| crystal | space group | method | remark | volume [Å³ per atom] | lab value |
|---|---|---|---|---|---|
| CoPS3 | C2/m | r2SCAN+rVV10 | - | 18.9 | - |
| CsCuS6 | P-1 | vdW-DF2 | - | 28.3 | volume = 25.24 Å³/atom (diffraction) |
| body-centered cubic K | - | PBE+D3 | - | 68.8 | volume = 75.62 Å³/atom (diffraction) |
| KPb2Cl5 | P21/c | r2SCAN-L | it relaxed far from the starting structure | 27.6 | volume = 27.44 Å³/atom (diffraction) |
| brownmillerite Ca2Fe2O5 | - | vdW-DF3-opt2 | - | 12.2 | volume = 12.40 Å³/atom (diffraction) |
| ZrIrSn | P-62c | PBE+D3 | - | 18.9 | ZrIrSn (P-62m): volume = 18.88 Å³/atom (diffraction) |
| RbBO2 | R-3c | MACE-MPA-0 (a learned potential that was trained on PBE), at its own relaxed structure and not DFT's | - | 17.3 | volume = 16.12 Å³/atom (293 K, diffraction) |
| Cs3Nb2AsSe11 | Cc | optB86b-vdW | - | 31.0 | volume = 31.08 Å³/atom (diffraction) |
| Pb4Ga4GeS12 | P-421c | PBE+D3 | - | 23.1 | volume = 23.43 Å³/atom (293 K, diffraction) |
| CdI2-type ZrSe2 | - | optB88-vdW | - | 25.8 | - |
| tetragonal TlInTe2 | I4/mcm | revTPSS | - | 32.1 | volume = 32.38 Å³/atom (diffraction) |
| CsGeI3 | R3m | SCAN | - | 41.5 | volume = 42.79 Å³/atom (293 K, diffraction) |
| NH4Cl | P-43m | r2SCAN+D3 | - | 9.2 | - |
| Sb5O7I | P21/c | SCAN | - | 19.7 | volume = 19.20 Å³/atom (diffraction) |
| PtCu3 | Pm-3m | B3LYP | - | 13.5 | - |
| CeSn3 | Pm-3m | MS2 | - | 26.0 | volume = 26.14 Å³/atom (diffraction) |